Computed values

AlYSc2O6 (space group R3)
functional: SevenNet-l3i5 (machine-learned potential)
volume per atom: 11.6 Å3/atom

thallium tetrafluoroaluminate (TlAlF4) (space group C2/c)
functional: PET-MAD-S 1.6 (machine-learned potential)
volume per atom: 13.6 Å3/atom
expt.: TlAlF4 (P4/mmm): volume = 14.36 Å³/atom (diffraction)